First-principles data

Within DFT-r2SCAN, orthorhombic tridymite (SiO2) in #20 is found to have a volume of 14.9 Å³ per atom. In experiments on it, the volume is 15.08 Å³/atom (diffraction).
SrPbTi2O6 in I-42m (+1% biaxial strain in the (001) plane) was studied in PET-OMAD-S (machine-learned potential), where its volume equals 12.0 Å³ per atom.
orthorhombic PtNiGe2 in #31 ((001) biaxial strain, ε = -0.5%) was studied in DFT-r2SCAN, where its volume equals 14.9 Å³ per atom.
orthorhombic Ag3Cu4Al5 in #35 was studied in DFT-PBEsol, where its volume equals 14.9 Å³ per atom.
Within DFT-PBE, monoclinic ordered ZnS0.25Se0.375Te0.375 in #6 ((001) biaxial strain, ε = -4.5%) is found to have a volume of 23.3 Å³ per atom.
rhombohedral Zn2ScAl3O8 in #166 ((0001) biaxial strain, ε = +1.6%) was studied in rigid-ion Morse (force field), where its volume equals 10.2 Å³ per atom.
Within AM05, orthorhombic BaZnF4 in #36 is found to have a volume of 15.1 Å³ per atom. Experiment gives it a volume of 14.93 Å³/atom (290 K, diffraction).
monoclinic ordered AlP0.5As0.5 in #8 (under 6 GPa) was studied in MACE-MPA-0 (machine-learned potential), where its volume equals 20.7 Å³ per atom.
tetragonal Sr2RuNbO6 in #87 was studied in PBEsol+D3(BJ)-ATM, where its volume equals 12.2 Å³ per atom.
Within MACE-MPA-0 (machine-learned potential), tetragonal La2PbGeO6 in #123 is found to have a volume of 14.9 Å³ per atom.
Within GFN1-xTB (tight binding), rhombohedral ordered Si0.5Ge0.5 in #160 ((11-20) biaxial strain, ε = -3%) is found to have a volume of 22.3 Å³ per atom.
TiNb3O8 in Immm was studied in DFT-r2SCAN, where its volume equals 11.5 Å³ per atom.
monoclinic ordered Ta0.5Nb0.5As0.25P0.75 in #8 ((010) biaxial strain, ε = +2.4%) was studied in DFT-PBEsol, where its volume equals 16.3 Å³ per atom.
Within DFT-PBEsol, cubic CsRbMnH6 in #216 is found to have a volume of 18.0 Å³ per atom.
trigonal In2CS in #156 ((0001) biaxial strain, ε = -1%) was studied in r²SCAN+D3(BJ), where its volume equals 20.4 Å³ per atom.
Sr3GaNbO7 in I4mm was studied in MACE-MPA-0 (machine-learned potential), where its volume equals 14.3 Å³ per atom.
monoclinic In2TlAlSbAs3 in #8 was studied in MACE-MPA-0 (machine-learned potential), where its volume equals 29.9 Å³ per atom.
BiSi2TaO8 in I-4m2 was studied in DFT-PBE, where its volume equals 11.8 Å³ per atom.
cubic MoRuSi in #216 was studied in DFT-PBE, where its volume equals 16.3 Å³ per atom.
rhombohedral VWCN in #160 was studied in PET-OMAD-S (machine-learned potential), where its volume equals 9.5 Å³ per atom.
Within PBE+D3, rhombohedral BiSb7Te12 in #160 ((0001) biaxial strain, ε = +2%) is found to have a volume of 33.6 Å³ per atom.
Within PBE+D3(BJ), trigonal ordered Mg0.5Zn0.5O in #156 is found to have a volume of 12.0 Å³ per atom.
SnSTe in R3m was studied in PBE+D3(BJ), where its volume equals 25.2 Å³ per atom.
Within DFT-PBEsol, monoclinic Nb3VO8 in #12 is found to have a volume of 11.3 Å³ per atom.